First-principles data

BaAgBSe₃ [C2/m, #12] / r2SCAN+rVV10 shifted to the HSE06 gap / refractive index at 6° from [001] at a wavelength of 589 nm 2.48 / refractive index at 589 nm for light polarized almost perpendicular to the bc plane 2.79 / refractive index for 589 nm light polarised parallel to the b-axis 3.01
K₄V(CN)₆ [P2₁/c, #14] / r2SCAN shifted to the HSE06 gap / refractive index for 589 nm light polarised parallel to the b-axis 1.66 / refractive index at 589 nm normal to the ab plane 1.67 / index of refraction for a-polarized light (589 nm) 1.68
C₁₇H₁₁Cl₂N₃O [P-1, #2] / r2SCAN+rVV10 shifted to the HSE06 gap / n(589 nm) at 45° from the a axis 1.68 / n (λ = 589 nm, E at 20° to b) 1.88 / refractive index at 44° from [001] at a wavelength of 589 nm 2.37
Ba₃MgH₈ [P6₃mc, #186] / r2SCAN shifted to the HSE06 gap / refractive index perpendicular to the c axis at 589 nm 2.12 / refractive index for 589 nm light polarised parallel to the c-axis 2.15
NaLiHgSe₂ [C2/m, #12] / r2SCAN+rVV10 shifted to the HSE06 gap / refractive index at 22° from [001] at a wavelength of 589 nm 2.23 / refractive index for 589 nm light polarised parallel to the b-axis 3.08 / n(589 nm) at 30° from the a axis 3.16
AlWReO₈ [P3m1, #156] / r2SCAN+rVV10 shifted to the HSE06 gap / refractive index perpendicular to the c axis at 589 nm 1.95 / refractive index for 589 nm light polarised parallel to the c-axis 2.01
Tb₂CuGe₄O₁₂ [P-1, #2] / r2SCAN shifted to the HSE06 gap / n (λ = 589 nm, E at 35° to b) 1.71 / refractive index at 21° from [001] at a wavelength of 589 nm 1.78 / n(589 nm) at 51° from the a axis 1.79
TlZnSbF₆ [P3, #143] / r2SCAN shifted to the HSE06 gap / refractive index perpendicular to the c axis at 589 nm 1.72 / refractive index for 589 nm light polarised parallel to the c-axis 1.67
Li₂PtS₂ [Immm, #71] / r2SCAN shifted to the HSE06 gap / index of refraction for a-polarized light (589 nm) 3.08 / refractive index for 589 nm light polarised parallel to the b-axis 2.30 / refractive index for 589 nm light polarised parallel to the c-axis 2.99
zinc metavanadate [Pbcn, #60] / r2SCAN shifted to the HSE06 gap / index of refraction for a-polarized light (589 nm) 2.83 / refractive index for 589 nm light polarised parallel to the b-axis 2.56 / refractive index for 589 nm light polarised parallel to the c-axis 2.76
Cs₂NaMnO₄ [P2₁/m, #11] / r2SCAN+U shifted to the HSE06 gap / refractive index for 589 nm light polarised parallel to the b-axis 1.84 / n(589 nm) at 10° from the a axis 1.85 / refractive index at 13° from [001] at a wavelength of 589 nm 1.88
CaMgSi₂P₄ [I-4, #82] / r2SCAN shifted to the HSE06 gap / refractive index perpendicular to the c axis at 589 nm 3.29 / refractive index for 589 nm light polarised parallel to the c-axis 3.20
magnesium ditantalate [Pbcn, #60] / r2SCAN shifted to the HSE06 gap / index of refraction for a-polarized light (589 nm) 2.07 / refractive index for 589 nm light polarised parallel to the b-axis 2.04 / refractive index for 589 nm light polarised parallel to the c-axis 2.12 [experiment: MgTa2O6 (P42/mnm): refractive index 2.07 (in the basal plane, direct focusing in a polarizing microscope), refractive index 2.18 (along c, direct focusing in a polarizing microscope)]
BaCa₂V₂O₈ [R-3, #148] / r2SCAN shifted to the HSE06 gap / refractive index perpendicular to the c axis at 589 nm 2.01 / refractive index for 589 nm light polarised parallel to the c-axis 2.04
Hf₂ON₂ [P1, #1] / r2SCAN shifted to the HSE06 gap / n(589 nm) at 38° from the a axis 2.57 / refractive index at 17° from [001] at a wavelength of 589 nm 2.60 / n (λ = 589 nm, E at 28° to b) 2.61
Hg2Sn3S8 [C2/m] / r2SCAN+rVV10 shifted to the HSE06 gap / n(589 nm) for E ⊥ bc 2.91 / refractive index for 589 nm light polarised parallel to the b-axis 3.15 / refractive index for 589 nm light polarised parallel to the c-axis 3.21
cesium enneachlorodithallate(III) [R-3c, #167] / r2SCAN+rVV10 shifted to the HSE06 gap / refractive index perpendicular to the c axis at 589 nm 1.93 / refractive index for 589 nm light polarised parallel to the c-axis 1.87
SrGeN2 [I-42d] / r2SCAN shifted to the HSE06 gap / refractive index perpendicular to the c axis at 589 nm 2.34 / refractive index for 589 nm light polarised parallel to the c-axis 2.22
α-lanthanum disulphide [P2₁/c, #14] / r2SCAN shifted to the HSE06 gap / n(589 nm) at 3° from the a axis 2.76 / refractive index for 589 nm light polarised parallel to the b-axis 2.96 / principal refractive index at 589 nm (axis nearly normal to the ab plane) 3.21
MgTiPd₂Sb₂ [I-42d, #122] / r2SCAN shifted to the HSE06 gap / refractive index perpendicular to the c axis at 589 nm 4.54 / refractive index for 589 nm light polarised parallel to the c-axis 3.94
red copper oxide [I4₁/amd, #141] / r2SCAN shifted to the HSE06 gap / refractive index perpendicular to the c axis at 589 nm 4.81 / refractive index for 589 nm light polarised parallel to the c-axis 3.40 [experiment: Cu2O (cuprite, Pn-3m): refractive index 2.849 (298 K, red light), refractive index 2.849 (red light)]
C₂₆H₃₆Cd₂N₂Se₆ [P-1, #2] / r2SCAN+rVV10 shifted to the HSE06 gap / n (λ = 589 nm, E at 51° to b) 1.81 / n(589 nm) at 25° from the a axis 2.01 / refractive index at 15° from [001] at a wavelength of 589 nm 2.08
C10H8I2N2O2Pb [C2/c] / r2SCAN+rVV10 shifted to the HSE06 gap / refractive index at 28° from [001] at a wavelength of 589 nm 2.00 / refractive index for 589 nm light polarised parallel to the b-axis 2.11 / n(589 nm) at 53° from the a axis 2.27
BeHI [Cmc21] / r2SCAN+rVV10 shifted to the HSE06 gap / index of refraction for a-polarized light (589 nm) 2.19 / refractive index for 589 nm light polarised parallel to the b-axis 2.01 / refractive index for 589 nm light polarised parallel to the c-axis 1.91